First-principles data

Calculations on CeMn₂O₆ [No. 162] (pH: 14, window: potential) with a Pourbaix diagram (r2SCAN+U, with tabulated energies of ions and oxides) yield a share of its atoms other than O and H that dissolve or leave as gas at pH 14 and 1.15 V of 0.0 % and a volume of the solids with oxygen that it turns into at pH 14 and 1.15 V, over its own of 0.0.